Simulation summary

crystal; symmetry; system; experiment; theory; result
monoclinic ZrO₂; P2₁/c; -0.5% (010) biaxial strain; unstrained ZrO2 (P21/c): band gap 5.5 eV; PBEsol; calculated band gap 3.5 eV
Y2Sc2InN5; I4mm; +2% biaxial strain in the (001) plane; -; PBEsol; "energy relative to the unstrained cell 10.28 meV/atom; mean in-plane stress, positive in tension 6.314 GPa"
beta-Si3N4; P63/m; -0.8% biaxial strain in the (10-10) plane; unstrained Si3N4 (P63/m): electronic permittivity 4; r2SCAN; mean electronic relative permittivity 4.007
La₂YAlO₆; P4/mmm; -; -; r2SCAN; formation energy -3.4 eV per atom
Ge₂Si₂C; R3m; -3% biaxial strain parallel to (0001), zero out-of-plane strain; -; PBEsol; "density of states within about 0.2 eV of the Fermi level 0.206 states/eV per atom; mean in-plane stress, positive in tension -6.577 GPa"
double perovskite Ba₂ScTaO₆; -; -; band gap 4.66 eV (powder, diffuse reflectance); WC; calculated smallest direct gap 3.028 eV
RhCu₂Al₃; Fmm2; -; -; RPBE; density of states within about 0.2 eV of the Fermi level 0.387 states/eV per atom
In4Se3S; -; sheet; -; r2SCAN; mean electron effective mass 0.21 electron masses
LiAg7; Fm-3m; +3% shear strain between [001] and [110]; -; LDA; "mean distance to the nearest neighbour 2.785 Å; shortest distance from Ag to its first shell of neighbours 2.785 Å; longest distance from Ag to its first shell of neighbours 2.844 Å"
Na₂CO₃; C2/m; -; -; GLLB-SC; calculated band gap 8.1 eV
In6PAs5; P3m1; -1.2% biaxial strain in the (0001) plane; -; r2SCAN; calculated smallest direct gap 0.237 eV
WO₃; Pm3̄m; -1% (001) biaxial strain; -; PBE; "energy relative to the unstrained cell 6.684 meV/atom; mean in-plane stress, positive in tension -6.983 GPa"